Pt2Co4Ir (R3m) | r2SCAN meta-GGA | net magnetic moment: 1.25 μB per atom
ZnCdS2 (P4/mmm) | DFT (PBEsol) | elastic Debye temperature: 343.8 K
Pd5Ni4 (Immm), spins ferromagnetic | r2SCAN meta-GGA | density of states within about 0.4 eV of the Fermi level: 0.917 states/eV per atom | spin polarisation near the Fermi level: -68.04 % | largest spin moment on one atom: 1.010 μB
MgSnPbTe3 (Imm2) | HSE06 hybrid DFT (remark: doubtful: it includes the strain energy of another functional's geometry) | formation energy: -0.54 eV per atom
Sn4Ge5Si5 (R3m), -1% biaxial strain in the (0001) plane | DFT (PBEsol) | energy relative to the unstrained cell: 2.486 meV/atom | mean in-plane stress, positive in tension: -1.535 GPa
Cd2SeO (P-4m2) | HSE06 hybrid DFT | volume: 21.4 Å³ per atom
CuPN2 (I-42d), -1.6% uniaxial strain along [001] | DFT (PBEsol) | mean electron effective mass: 0.41 electron masses
Pd2ZrSc3 (P4/mmm) | AM05 | density of states within about 0.2 eV of the Fermi level: 0.987 states/eV per atom
In5As4Sb (R-3m) | GFN1-xTB (tight binding) (remark: doubtful: it relaxed to a cell whose proportions differ from the given one's by over 8%) | volume: 20.0 Å³ per atom
W2CrSe4Te2 (P3m1), +0.75% biaxial strain in the (0001) plane | r2SCAN+rVV10 | strain normal to the (0001) plane: -0.265 %
TiCdBr6 (R-3) | r2SCAN meta-GGA | density: 4.699 g/cm³ | mean distance to the nearest neighbour: 2.552 Å | lattice constant a: 6.595 Å | lattice constant c: 18.00 Å | mean distance from the Ti site to its 6 nearest neighbours: 2.518 Å
Sr3Sb2O4Te2 (R-3m) | rVV10 | density: 5.719 g/cm³ | mean distance to the nearest neighbour: 2.692 Å | lattice constant a: 3.846 Å | lattice constant c: 56.15 Å | mean distance from the Sb site to its 6 nearest neighbours: 2.799 Å
Sn2V (Fddd) | DFT (PBEsol) | formation energy: -0.13 eV per atom
Sc6P4SeS (C2), on the lattice of Sc6As4SeS | vdW-DF3-opt1 | density of states within about 0.4 eV of the Fermi level: 0.348 states/eV per atom
Ba4SrCaN2Bi2 (Cmmm) | r2SCAN meta-GGA | calculated band gap: 0.00 eV
Nb2GaAlO8 (Cm), +1% uniaxial strain along [001] | HSE12s | calculated band gap: 5.25 eV
SnGeO4 (Cmmm), -1.2% biaxial strain in the (100) plane | GW (G₀W₀@HSE06) | calculated band gap: 4.02 eV
zirconium nickel stannide (Cmcm) | vdW-DF-cx | density of states within about 0.2 eV of the Fermi level: 0.775 states/eV per atom
Al3GaP4 (Pmm2), +0.75% biaxial strain in the (100) plane | GAM | lowest optical phonon at the zone centre (negative if imaginary): 116.0 cm⁻¹ | mean electronic relative permittivity: 7.832 | long-wavelength refractive index (mean over directions): 2.799
B11 TiAu (P4/nmm), -0.8% uniaxial strain along [001] | r2SCAN-L | volume: 17.0 Å³ per atom [experiment: unstrained TiAu (Pm-3m): volume = 17.23 Å³/atom (diffraction)]
AgSr2LiP2 (P-6m2) | LC-ωPBE | calculated smallest direct gap: 6.087 eV
AlNi2Pd (P4/mmm) | PBEsol+SOC | calculated band gap: 0.00 eV
Ga2Ir2Fe2VZr (P-4m2) | MACE-MPA-0 (machine-learned potential) | shear modulus (Hill average): 56.90 GPa | Young's modulus (Hill average): 154.3 GPa | elastic constant C11: 272.6 GPa | elastic constant C12: 110.4 GPa | elastic constant C13: 165.9 GPa | elastic constant C33: 184.8 GPa
Mg4Y3Sr (P4/mmm) | mBEEF | density of states within about 0.2 eV of the Fermi level: 1.016 states/eV per atom